{"formula": "Ga4Al4P5As3", "sg": "P3m1", "xc": "optPBE-vdW", "harmonic mean of the directional hole effective masses [mₑ]": 0.261}
{"formula": "InGaB2As4", "sg": "Cm", "case": "at 10 GPa", "xc": "LDA", "V/N [A^3/atom]": 16.8}
{"formula": "TaCo2", "sg": "Fd-3m", "case": "spins ferromagnetic", "xc": "OFR2", "V/N [A^3/atom]": 12.2, "experiment": "TaCo2 (Fd-3m): volume 12.59 Å³/atom (diffraction)"}
{"formula": "Ti4BC", "sg": "Imma", "case": "at 16 GPa", "xc": "PBEsol", "density of states N(E) averaged over approximately EF ± 0.4 eV [states/eV per atom]": 0.681}
{"formula": "MoSe2", "sg": "P-6m2", "case": "at 2 GPa", "xc": "GFN1-xTB (tight binding)", "remark": "doubtful: it relaxed to a cell whose proportions differ from the given one's by over 8%", "CBM effective mass [mₑ]": 0.97, "experiment": "MoSe2 (P63/mmc): electron mass 0.8 m_e (monolayer)"}
{"formula": "cubic antiperovskite Ca3GeO", "sg": "Pm-3m", "xc": "HSE06", "calculated minimum vertical band gap [eV]": 0.528, "median optical transition energy E_med [eV]": 3.173, "experiment": "Ca3GeO (Imma): optical gap 0.8 eV (from a Tauc plot for a direct gap, at room temperature, by diffuse reflectance, on a pressed powder)"}
{"formula": "Sc2SbO2", "sg": "I4/mmm", "xc": "optB88-vdW", "density of states N(E) averaged over approximately EF ± 0.2 eV [states/eV per atom]": 0.124}
{"formula": "ScNi2", "sg": "Fd-3m", "xc": "r2SCAN", "density of states N(E) averaged over approximately EF ± 0.2 eV [states/eV per atom]": 0.685}
{"formula": "Fe2Pt3Pd7", "sg": "C2/m", "case": "on the lattice of Fe2Pt3Ni7", "xc": "r2SCAN+rVV10", "calculated band gap Eg [eV]": 0.00}
{"formula": "Nb2MnFeIr2Al2", "sg": "P-4m2", "case": "+1.5% biaxial strain in the (001) plane", "xc": "r2SCAN", "magnetic moment per atom [Bohr magnetons per atom]": 0.65}
{"formula": "RbAgHgSe2", "sg": "I-4m2", "xc": "PET-OMAD-S (machine-learned potential)", "remark": "without LO-TO splitting", "ω_max(Γ) [cm-1]": 150}
{"formula": "Nb8CuNi3Pt12", "sg": "R-3m", "xc": "HSE06", "density of states N(E) averaged over approximately EF ± 0.4 eV [states/eV per atom]": 0.656}
{"formula": "Rb2SCl4Br2", "sg": "I4/mmm", "xc": "r2SCAN", "elastic Debye temperature θD [K]": 176.2}
{"formula": "C4H12I4N2", "sg": "P-1", "case": "at 9 GPa", "xc": "M06-2X", "calculated band gap Eg [eV]": 4.61}
{"formula": "AlSiO3", "sg": "P-31m", "xc": "HSE06+BSE", "first bright exciton energy EX [eV]": 5.781, "n(589 nm) with excitonic effects": 1.848}
{"formula": "Li3NbS2Se2", "sg": "Cmm2", "case": "+1.6% biaxial strain in the (100) plane, other dimensions held", "xc": "HSE06", "remark": "doubtful", "harmonic mean of the directional hole effective masses [mₑ]": 1.839}